First-principles data

Calculations on C15 Mo2Zr [Fd-3m] (under uniaxial strain of -1.6% in the [110] direction) with PET-OMAD-S (machine-learned potential) yield a mean atomic volume of 17.7 A^3/atom. When unstrained Mo2Zr (Fd-3m) is measured, the volume is 17.92 Å³/atom (diffraction).
Calculations on GeFe2O4 [Fd-3m] with PBE yield a density of states N(E) averaged over approximately EF ± 0.4 eV of 0.483 states/eV per atom, a degree of spin polarisation around EF of -98.65 % and a maximum local spin moment of 3.412 μB. In experiments on GeFe2O4 (Fd-3m), the ordered moment is 4.05 μB (for Fe, 1.8 K, neutron powder diffraction).
Calculations on orthorhombic ordered NiGe0.5Si0.5 [Pmn2_1] (+1.5% axial strain along [001] at fixed cross-section) with PET-MAD-S 1.6 (machine-learned potential) yield an E(ε) − E(0) of 1.666 meV atom⁻¹ and a uniaxial stress σ (positive in tension) of 2.804 GPa.
Calculations on trigonal SbGaP2 [P3m1] (P = 6 GPa) with LDA yield a density of states N(E) averaged over approximately EF ± 0.2 eV of 0.223 states/eV per atom and an average band velocity magnitude at EF of 5.413 10⁵ m/s.
With r²SCAN, we obtain for orthorhombic ordered Zr0.75Ti0.25Se2 [Amm2] a calculated E_gap of 0.78 eV.
Calculations on rutile-type MoO2 (in the unit cell of PtO2) with PBEsol yield a degree of spin polarisation around EF of 24.19 % and a maximum local spin moment of 1.649 μB.
With PBE, we obtain for trigonal Sn2CuAu [P-3m1] ((10-10) plane strained biaxially by -2.4%, remaining dimensions unchanged) a density of states N(E) averaged over approximately EF ± 0.2 eV of 0.321 states/eV per atom, an average band velocity magnitude at EF of 11.32 10⁵ m/s, an E(ε) − E(0) of 14.45 meV atom⁻¹ and a direction-averaged in-plane stress σip (positive for tension) of -4.712 GPa.
With PET-MAD-S 1.6 (machine-learned potential), we obtain for tetragonal AgCsO [I4/mmm] (biaxially strained by +2% in the (001) plane) a mean atomic volume of 27.9 A^3/atom. In the lab, unstrained AgCsO (I4/mmm) shows a volume of 26.96 Å³/atom (diffraction).
With PBE+D3, we obtain for SrCaO2 [P-6m2] (+2% uniaxial strain along [1-100]) a mean atomic volume of 15.7 A^3/atom.
Calculations on orthorhombic Co2RbF5 [Imma] with r²SCAN yield a total magnetic moment per atom of 0.00 μB/atom.
Calculations on SnSSe [P3m1] (P3m1 order with 10% unlike pairs) with r²SCAN+D3(BJ) (remark: doubtful: it includes the strain energy of another functional's geometry) yield a relative energy taking the P3m1 atomic ordering with 20% unlike-species pairs as zero of -0.058 meV atom⁻¹.
Calculations on a sheet of BiSbTe3 with PBEsol yield an electron affinity of 4.39 eV.
Calculations on Ru2NbVN4 [Cm] (+2.4% biaxial strain in the (001) plane) with r²SCAN yield a mean atomic volume of 10.1 A^3/atom.
Calculations on Li2TaNbO6 [R3] (+2% uniaxial strain along [0001]) with PBE (remark: doubtful) yield an electron effective mass m* of 1.54 m₀.
With PBE, we obtain for tetragonal ordered Hg0.5Zn0.5Te [P-4m2] (under uniaxial strain of -3% in the [001] direction) a unit-cell parameter a of 4.566 Å, a c-axis length of 6.239 Å, a ρ of 6.652 g/cc, an average nearest-neighbor distance ⟨dNN⟩ of 2.728 Å, a min. Te–1NN distance of 2.689 Å and a longest Te–neighbour distance in the first coordination sphere of 2.847 Å.
With LDA, we obtain for Sb2S3 [R-3m] (remark: doubtful: the gap is so narrow that the bands may be crossed or inverted) a calculated E_gap of 0.12 eV. Experiment gives Sb2S3 (orthorhombic, Pnma) a band gap of 1.72 eV (298 K, direct).
Calculations on cristobalite-type BAsO4 (biaxially strained by +1% in the (110) plane) with r²SCAN yield a calculated E_gap of 5.07 eV.
Calculations on monoclinic ordered PbGe0.5Si0.5O4 [C2/m] with PET-MAD-S 1.6 (machine-learned potential) yield a mean atomic volume of 11.2 A^3/atom.
Calculations on alpha-GeTe with LDA yield a mean atomic volume of 25.5 A^3/atom. Experimentally, GeTe (Fm-3m) has a volume of 26.81 Å³/atom (diffraction).
With LDA, we obtain for SC16 AlAs a Hill-averaged Poisson ratio of 0.250, a Vickers hardness (empirical model) of 6.800 GPa, a longitudinal wave speed cL in a polycrystal of 5.722 km s⁻¹, a vt (polycrystal) of 3.301 km s⁻¹ and a ΘD (elastic) of 398.9 K. As measured, AlAs (F-43m) has a Poisson's ratio of 0.27 and a longitudinal speed of sound of 5.7 km/s (approximate, derived from GaAs/AlAs superlattice line frequencies with elastic model, along growth axis, Raman folded acoustic phonons). As measured, AlAs (sphalerite, F-43m) has a Debye temperature of 400 K. As measured, AlAs (zincblende, F-43m) has a Vickers hardness of 5 GPa.
Calculations on TaWMo2S8 [Imm2] (+3.6% biaxial strain in the (010) plane) with r²SCAN+D3(BJ) yield a unit-cell parameter a of 3.326 Å, a lattice constant b of 24.23 Å, a c-axis length of 5.767 Å, a ρ of 5.811 g/cc, an average nearest-neighbor distance ⟨dNN⟩ of 2.438 Å and a min. Ta–1NN distance of 2.459 Å.
With PBEsol, we obtain for Na2LiNbO4 [P-6m2] (remark: doubtful) a density of states N(E) averaged over approximately EF ± 0.2 eV of 0.423 states/eV per atom.
Calculations on ScIn2GaO6 [R3] (-2% biaxial strain in the (0001) plane) with LDA yield an E(ε) − E(0) of 10.56 meV atom⁻¹ and a direction-averaged in-plane stress σip (positive for tension) of -7.519 GPa.
Calculations on SrPdO2 [P4/mmm] (+2% biaxial strain in the (100) plane) with PBEsol yield a mean atomic volume of 14.2 A^3/atom.